{"formula": "Janus SnSSe", "case": "sheet, 5L", "xc": "r²SCAN+D3(BJ)", "remark": "doubtful", "ionization energy [eV]": 6.68}
{"formula": "MgO", "case": "(110) surface, 16.4 Å thin film", "xc": "PBE+D3(BJ)", "ionization energy [eV]": 4.77, "observed": "MgO (Fm-3m): ionisation energy 9.1 eV (UPS)"}
{"formula": "Rb3Bi", "case": "(0001) film, thickness t ≈ 12 Å", "xc": "DFT-LDA", "ionization energy [eV]": 2.41}
{"formula": "B2NP", "sg": "R3m", "case": "(11-20) surface, 7.2 Å film", "xc": "DFT-LDA", "ionization energy [eV]": 5.22}
{"formula": "Al4BiAs2Sb", "sg": "R3m, #160", "case": "(11-20) surface, 4.3 Å thin film", "xc": "DFT (PBE)", "ionization energy [eV]": 5.21}
{"formula": "SnSiS2Se2", "sg": "Pm, #6", "case": "sheet, 1 ML", "xc": "r²SCAN+D3(BJ)", "remark": "doubtful", "ionization energy [eV]": 5.94}
{"formula": "InP", "case": "(110) surface, 10.4 Å thin film", "xc": "r2SCAN meta-GGA", "ionization energy [eV]": 5.40, "observed": "ionisation energy 5.85 eV ((110) face, photoemission)"}
{"formula": "Cd2SeTe", "sg": "R3m, #160", "case": "(11-20) surface, 11.1 Å thin film", "xc": "DFT (PBE)", "ionization energy [eV]": 5.37}